Compound; Symmetry; System; experimental value; Functional; Remark; Result
ZrMoRu2N2; P4mm, no. 99; under 6 GPa; -; LDA; -; V/N 12.0 Å3/atom
ordered W0.5Mo0.5; R-3m, no. 166; -; -; PBE; -; formation energy from the elements 0.39 eV per atom
3C-SiC; F-43m; +4.5% biaxial strain in the (001) plane; unstrained SiC (3C, F-43m): band gap = 2.2 eV (298 K); HSE06@PBE; -; calculated band gap 1.53 eV
MgCd2ZnO4; Pm; +1.8% shear strain between [100] and [010]; -; PBEsol; -; "E_strained − E_unstrained 0.274 meV atom⁻¹; tangential stress 0.474 GPa"
Pt3Fe5; P4mm, no. 99; under 12 GPa; -; PBEsol; -; "density of states within about 0.2 eV of the Fermi energy 1.066 states/eV per atom; spin polarization near the Fermi level -6.25 %; largest local spin magnetic moment μ_spin 2.819 Bohr magnetons"
ordered W0.5Mo0.5S2; -; freestanding sheet; -; HSE03; -; ionization energy 6.10 eV
ScLuAl2O6; I-42m, no. 121; -; -; SCAN; doubtful: it includes the strain energy of another functional's geometry; formation energy from the elements -3.54 eV per atom
Si2GeN4; P21/m, no. 11; -; -; PBE; -; formation energy from the elements -0.82 eV per atom
HfCo2; Fd-3m; -; -; PBE; -; lowest optical phonon frequency at Γ (imaginary shown as negative) 102.2 1/cm
bismuth tantalate (BiTaO4); Cmc21, no. 36; +1.5% [100] uniaxial strain, lateral dimensions fixed; -; PBE; -; "hole effective mass mh* harmonically averaged over directions 1.396 mₑ; E_strained − E_unstrained 3.372 meV atom⁻¹; axial stress under uniaxial loading (tensile positive) 5.253 GPa"
zirconium silicate (ZrSiO4); C2, no. 5; -; -; PBEsol; -; conduction-band effective mass 0.67 mₑ
InSbTe3; -; sheet, +1.6% biaxial strain in its plane; -; PBE+D3(BJ); doubtful; ionization energy 5.29 eV
CSi3; P3m1, no. 156; -; -; PBE; -; lowest optical phonon frequency at Γ (imaginary shown as negative) 134.1 1/cm
cobalt (Co); Im-3m, no. 229; -; Co (Fm-3m): volume = 11.13 Å³/atom (diffraction); BLYP; -; V/N 11.6 Å3/atom
L12 Ni3Fe; Pm-3m; at 7.5 GPa; -; EAM (force field); without LO-TO splitting; ω_max(Γ) 482 1/cm
TiSSe; -; sheet, +2.4% biaxial strain in its plane; -; GFN1-xTB (tight binding); -; calculated band gap 0.20 eV